| crystal | symmetry | observed | functional | cell volume per atom [A^3/atom] |
|---|---|---|---|---|
| V2AgGa | P2_1/m | - | PBEsol | 14.4 |
| KIn2ClBr2 | I4/mmm | - | PBEsol | 33.1 |
| NbCrB8 | C2/m | - | PBEsol | 8.2 |
| Mg8Ga | I4/mmm | - | MACE-MPA-0 (machine-learned potential) | 22.0 |
| PdPt2Ni5 | Cmmm | - | EAM (force field) | 12.1 |
| SiSnBi | Cm | - | SevenNet-l3i5 (machine-learned potential) | 25.8 |
| Ta4GaB | P4/mcc | - | r2SCAN | 15.2 |
| CaIrSn3 | I4mm | - | r2SCAN | 25.1 |
| Ca3HfZr2N6 | C2/m | - | PET-OMat-S (machine-learned potential) | 13.3 |
| Y2Cu2O5 | C2/m | Y2Cu2O5 (Pna21): volume = 13.05 Å³/atom (diffraction) | MACE-MPA-0 (machine-learned potential) | 12.6 |
| yttrium fluoroselenide | P4/nmm | YSeF (Pnma): volume = 21.28 Å³/atom (diffraction) | HSE06 | 17.6 |
| GeSi7 | C2/m | - | PBEsol | 21.7 |
| CaNd2Ni4Ga2 | C2/m | - | MACE-MPA-0 (machine-learned potential) | 19.2 |
| Sc2InN3 | P4/nmm | - | SevenNet-0 (machine-learned potential) | 12.0 |
| MgCdSeTe | R3m | - | HSE06 | 30.8 |
| Al2SeSTe | Cc | - | LDA | 25.6 |
| arsenic triselenide | C2/m | volume = 23.13 Å³/atom (diffraction) | r²SCAN+D3(BJ) | 24.3 |
| NbTiS2Se2 | C2/m | - | r²SCAN+rVV10 | 20.5 |
| Li2HgBr4 | I-4 | - | PBEsol0 | 28.2 |
| SrCa3Zn4O8 | Pm | - | r2SCAN | 12.5 |
| Ta8Ru | I4/mmm | - | PET-OMAD-S (machine-learned potential) | 17.1 |
| zirconium pyrophosphate | Pnnm | ZrP2O7 (Pbca): volume = 14.01 Å³/atom (diffraction) | r2SCAN | 15.7 |
| Hf6InGaN | P3m1 | - | PBEsol | 18.3 |
| RbScS2 | R-3m | volume = 23.98 Å³/atom (293 K, diffraction) | LDA | 22.6 |